* Zr3TiAg2Cu2 (space group I4mm): PET-OMat-S (machine-learned potential) transverse speed of sound in a polycrystal 2.389 km/s, elastic Debye temperature 303.0 K
* tetragonal magnesium boron nitride (Mg<sub>3</sub>BN<sub>3</sub>) (space group P4/mmm), under biaxial strain of -0.8% in the (001) plane: PBEsol energy relative to the unstrained cell 1.273 meV/atom, mean in-plane stress, positive in tension -2.331 GPa
* tetragonal AgLiYBa (space group I4/mmm): PBEsol bulk modulus 30 GPa
* tetragonal ordered Ta<sub>2</sub>Mo<sub>0.5</sub>W<sub>2.5</sub> (space group P4/mmm): r2SCAN formation energy -0.10 eV/atom
* monoclinic ordered InP<sub>0.4</sub>As<sub>0.6</sub> (space group Cm), P = 6 GPa: HSE06 computed smallest direct gap 1.238 eV [measured: InP0.4As0.6 (alloy, F-43m): band gap = 0.79 eV (film, 77 K, photoluminescence)]
* orthorhombic ZnPb<sub>2</sub>O<sub>3</sub> (space group Immm): BEEF-vdW lowest optical phonon at the zone centre (negative if imaginary) -120.3 cm⁻¹
* trigonal PdV<sub>2</sub>BaO<sub>8</sub> (space group P-3), under biaxial strain of +2% in the (11-20) plane: PBEsol static dielectric constant 14.2
* CuAlSeTe (space group I212121): HSE06 volume 24.8 Å³/atom
* rhombohedral ThSrI<sub>6</sub> (space group R-3): PET-MAD-S 1.6 (machine-learned potential) bulk modulus 9 GPa
* rhombohedral AuAg<sub>3</sub>Se<sub>2</sub> (space group R32), keeping the Ag<sub>3</sub>AuS<sub>2</sub> lattice: HSE06 computed band gap 1.67 eV [measured: unstrained AuAg3Se2 (I4132): band gap = 0.9 eV (powder, diffuse reflectance)]
* orthorhombic Bi<sub>2</sub>S<sub>2</sub>Se (space group Immm): LDA (remark: doubtful) electron effective mass 0.16 m_e
* monoclinic ordered ZnS<sub>0.5</sub>Se<sub>0.25</sub>Te<sub>0.25</sub> (space group Pm), uniaxial strain ε = -0.8% along [100]: r2SCAN static dielectric constant 9.4
* trigonal Ca<sub>2</sub>BaP<sub>2</sub> (space group P-3m1): PET-OMAD-S (machine-learned potential) elastic constant C44 30.52 GPa, Poisson's ratio (Hill average) 0.260, longitudinal speed of sound in a polycrystal 4.762 km/s, transverse speed of sound in a polycrystal 2.712 km/s, elastic Debye temperature 289.1 K
* cubic Y<sub>2</sub>MgO<sub>4</sub> (space group Fd-3m): LDA mean electronic relative permittivity 3.747, long-wavelength refractive index (mean over directions) 1.936, birefringence (extraordinary less ordinary index) 0.000
* TiMo5Ge2 (space group P-4m2): MACE-MPA-0 (machine-learned potential) shear modulus (Hill average) 106.7 GPa, Young's modulus (Hill average) 279.6 GPa, elastic constant C11 445.7 GPa, elastic constant C12 168.9 GPa, elastic constant C13 150.6 GPa, elastic constant C33 388.5 GPa
* Be3ZnSe4 (space group P-43m), at 5 GPa: PBEsol computed band gap 2.44 eV
* tetragonal InHfSe (space group P4/nmm): PBEsol density of states within about 0.2 eV of the Fermi level 0.405 states/eV per atom, Drude plasma energy (mean over directions) 4.592 eV, Drude plasma energy (in the basal plane) 5.459 eV, Drude plasma energy (along c) 1.913 eV, resistivity times mean free path, ρλ (mean over directions) 16.89 10⁻¹⁶ Ω m², resistivity times mean free path, ρλ (in the basal plane) 12.73 10⁻¹⁶ Ω m²
* trigonal Zr<sub>2</sub>HfSiC<sub>4</sub> (space group P3m1), under biaxial strain of +1.5% in the (11-20) plane, other dimensions fixed: DD-r2SCANH computed band gap 1.34 eV
* chalcopyrite zinc silicon arsenide: r2SCAN (remark: without LO-TO splitting) highest zone-center phonon 396 cm-1
* rhombohedral Sn<sub>3</sub>NO<sub>4</sub>F<sub>3</sub> (space group R3): B1WC computed band gap 2.74 eV
* HfReSi (space group P-62m): LDA density of states within about 0.2 eV of the Fermi level 0.262 states/eV per atom
* cubic PdFe<sub>4</sub>Zr (space group F-43m): PBEsol+SOC density of states within about 0.2 eV of the Fermi level 1.012 states/eV per atom, largest spin moment on one atom 2.180 μB, largest orbital moment on one atom, in size 0.055 μB
* Lu2CrAuC (space group P4/mmm), at 4 GPa: r2SCAN+SOC density of states within about 0.2 eV of the Fermi level 0.354 states/eV per atom, largest orbital moment on one atom, in size 0.043 μB
* 3C-SiC (space group F-43m): PET-OMAD-S+D3(BJ) (machine-learned potential) mean lattice thermal conductivity at 300 K 563.6 W/(m K), mean lattice thermal conductivity at 300 K with a single isotope of each element 662.3 W/(m K) [measured: thermal conductivity = 490 W/(m K) (β (3C), single crystal, 300 K)]
* orthorhombic PbGe (space group Imm2), keeping the SnGe lattice: optB88-vdW density of states within about 0.2 eV of the Fermi level 0.118 states/eV per atom
* ZrZnAg (space group I4mm): HSE06 density of states within about 0.2 eV of the Fermi level 0.711 states/eV per atom, mean Fermi velocity 4.870 10⁵ m/s
* rhombohedral TiScP<sub>2</sub> (space group R-3m), P = 5 GPa: MACE-MPA-0 (machine-learned potential) (remark: without LO-TO splitting) highest zone-center phonon 377 cm-1
* Y2ZnAl (space group P4/mmm): PET-OMAD-S (machine-learned potential) formation energy -0.41 eV/atom
* cubic Ir<sub>4</sub>YMg (space group F-43m): PBEsol (remark: without LO-TO splitting) highest zone-center phonon 250 cm-1
* cubic Pt<sub>4</sub>LaBa (space group F-43m): HSE03 density of states within about 0.2 eV of the Fermi level 0.616 states/eV per atom
* triclinic PdGe<sub>2</sub>TeS<sub>4</sub>Se (space group P1): LDA computed band gap 0.29 eV
* wurtzite AlN (space group P63mc), +0.5% uniaxial strain along [0001]: PET-OMat-S (machine-learned potential) lowest optical phonon at the zone centre (negative if imaginary) 232.7 cm⁻¹, mean lattice thermal conductivity at 300 K 269.9 W/(m K), lattice thermal conductivity across the c axis at 300 K 278.4 W/(m K), lattice thermal conductivity along the c axis at 300 K 253.0 W/(m K), mean lattice thermal conductivity at 300 K with a single isotope of each element 270.2 W/(m K) [measured: unstrained AlN (P63mc): thermal conductivity = 180 W/(m K) (substrate ceramic), thermal conductivity = 180 W/(m K) (ceramic, sintered); unstrained AlN (wurtzite, P63mc): thermal conductivity = 180 W/(m K) (ceramic)]